When triclinic CaPuO2(SeO3)2 in P-1, no. 2 is calculated with r2SCAN, the conduction-band density-of-states effective mass is 11 m₀, the effective DOS Nc (T = 300 K) is 9.7e+20 cm^-3, the gap to the next-higher conduction band in the same spin channel is 0.01 eV, the separation between Ec↑ and Ec↓ is 0.34 eV, the effective mass (holes) is 7.0 m₀ and the effective hole mass for density of states calculations is 4.6 m₀.
When Pd3Ag2Zn in Cmmm is calculated with r2SCAN, the optical reflectivity R at 450 nm is 55 %, the optical reflectivity R at 550 nm is 60 %, the optical reflectivity R at 633 nm is 61 % and the optical reflectivity R at 650 nm is 61 %.
We ran r2SCAN+rVV10 on monoclinic K2YPuTe4 in P2/m, no. 10 and found that its maximum integrated spin magnetization within an atomic sphere is 4.96 Bohr magnetons.
When orthorhombic C12H12Br2CdN4O6 in Fdd2, no. 43 is calculated with r2SCAN+rVV10 shifted to the HSE06 gap, the a-axis refractive index at 589 nm is 1.91, the refractive index along the b axis at 589 nm is 2.25 and the refractive index for 589 nm light polarised parallel to the c-axis is 1.79.
We ran HSE06 on KCdFe2Br8 in C2/m and found that its calculated Eg is 0.68 eV.
When BaAs2P in C2/m is calculated with r2SCAN+rVV10, the elastic stiffness C44 is 29.0 GPa, the elastic stiffness C55 is 25.2 GPa, the elastic stiffness C66 is 26.0 GPa, the elastic stiffness C15 is -8.2 GPa, the elastic stiffness C25 is -7.6 GPa and the elastic stiffness C35 is 3.6 GPa.
We ran r2SCAN on monoclinic Hf2TiNiPd3As4 in Pm, no. 6 and found that its principal EFG component Vzz at the Ti site is -1.30 ×10²¹ V/m², its asymmetry parameter η of the Ti EFG tensor is 0.45, its magnitude of the Ti quadrupole coupling constant is 7.75 MHz, its highest-frequency Ti NQR line is 1.62 MHz, its principal EFG component Vzz at the Ni site is 3.58 ×10²¹ V/m² and its asymmetry parameter η of the Ni EFG tensor is 0.26.
We ran r2SCAN on Sc3Ni4Ge2Si2 in Immm and found that its interband part of Im ε(ω) at a photon energy of 3 eV is 14 and its interband part of Im ε(ω) at a photon energy of 5 eV is 9.7.
We ran r2SCAN on Sc5Se5S2 in C2/m and found that its principal EFG component Vzz at the S site is -1.45 ×10²¹ V/m², its asymmetry parameter η of the S EFG tensor is 0.85, its magnitude of the S quadrupole coupling constant is 2.43 MHz and its highest-frequency S NQR line is 1.35 MHz.
When orthorhombic C6H13ClN2 in Cmc21, no. 36 is calculated with HSE06, the calculated Eg is 6.25 eV.
We ran r2SCAN on orthorhombic CuNiSbS3 in P212121, no. 19 and found that its mh* along a is 0.66 m₀, its hole effective mass along [001] is 1.1 m₀ and its hole effective mass along the b axis is 1.9 m₀.
When rhombohedral LiCa2Rh3 in R-3m, no. 166 is calculated with r2SCAN, the wavelength of the dip in reflectivity is 620 nm and the reflectivity at the bottom of the spectral dip is 58 %.
We ran r2SCAN on LaScAu in P4/nmm and found that its optical reflectivity R at 450 nm is 48 %, its optical reflectivity R at 550 nm is 60 %, its optical reflectivity R at 633 nm is 57 % and its optical reflectivity R at 650 nm is 57 %.
We ran r2SCAN on Na3Cr2US6 in C2/m and found that its Bader partial charge averaged over Na sites is 0.86 e, its Bader partial charge averaged over Cr sites is 1.36 e, its Bader partial charge averaged over U sites is 2.04 e and its Bader partial charge averaged over S sites is -1.22 e.
We ran r2SCAN+rVV10 on PtCr2Te6 in P-31m and found that its magnitude of the Cr spin magnetic moment with spin-orbit coupling is 3.08 Bohr magnetons.
We ran r2SCAN on hexagonal URhAl in P-62m, no. 189 and found that its volume is 18.9 Å3/atom. Measurements on it find a volume of 18.79 Å³/atom (diffraction).
We ran r2SCAN on TaW in Imma and found that its Fermi-level DOS including spin-orbit effects is 0.68 per eV per atom and its atomization energy per atom with SOC is 7.66 eV atom⁻¹.
When monoclinic Ac2NiMnO6 in C2/m, no. 12 is calculated with r2SCAN+U, the CBM effective mass is 0.80 m₀.
We ran HSE06 on monoclinic HgPdSe2 in C2/m, no. 12 and found that its calculated minimum direct energy gap is 1.92 eV, its calculated band gap with SOC is 1.11 eV and its calculated lowest direct energy gap with spin–orbit effects is 1.91 eV.
When Cu3Ag in P63/mmc is calculated with r2SCAN, the CIELAB lightness is 86, the a* coordinate in CIELAB color space is -1, the b* is 6 and the C* is 6.
When tetragonal LaNi2Si2 in I4/mmm, no. 139 is calculated with r2SCAN, the incompressibility is 124 GPa.
When monoclinic Cs4AsH in C2/c, no. 15 is calculated with r2SCAN+rVV10, the principal EFG component Vzz at the As site is 5.83 ×10²¹ V/m², the asymmetry parameter η of the As EFG tensor is 0.18, the magnitude of the As quadrupole coupling constant is 43.8 MHz, the highest-frequency As NQR line is 22.0 MHz, the principal EFG component Vzz at the H site is 0.04 ×10²¹ V/m² and the asymmetry parameter η of the H EFG tensor is 0.32.
When triclinic RbK2TiBr6 in P1, no. 1 is calculated with r2SCAN+U+rVV10, the electron effective mass at 5° from the c axis is 13 m₀, the effective mass of electrons at an angle of 10° to the crystallographic b axis is 25 m₀ and the mn* at 11° to the bc-plane normal is 48 m₀.
We ran r2SCAN on rhombohedral nickel monotelluride (NiTe) in R3m, no. 160 and found that its Bader partial charge averaged over Ni sites is 0.09 e and its Bader partial charge averaged over Te sites is -0.09 e.